When Cu<sub>3</sub>AsTe<sub>2</sub>Se<sub>2</sub> [C2] (+3% uniaxial deformation along [001]) is calculated with DFT (r2SCAN), the wavenumber of the lowest-lying optical phonon at the Brillouin zone centre (negative if imaginary) is 57.23 1/cm.
We ran DFT-PBEsol on rutile stannic oxide [P4<sub>2</sub>/mnm] and found that its atomic volume is 12 Å³/atom. Experimentally, SnO2 (P42/mnm) has a volume of 11.91 Å³/atom (diffraction).
We ran DFT-PBEsol on fluorite-type PtGa2 [Fm-3m] (+2% uniaxial strain along [001], other dimensions held) and found that its electrical resistivity at 300 K is 12 micro-ohm cm. When unstrained PtGa2 (Fm-3m) is measured, the resistivity is 19.05 μΩ cm (single crystal, 293 K, four-probe).
When SnSiGe<sub>2</sub> [Fmm2] is calculated with hybrid DFT (HSE06), the calculated bandgap energy is 0.3 eV.